Benchmark for C4H16ClI5N8S4 (P21/c)

Volume
- calculated, r2SCAN+rVV10: 15.95 Å³/atom
- measured: 16.13 Å³/atom (130 K, diffraction)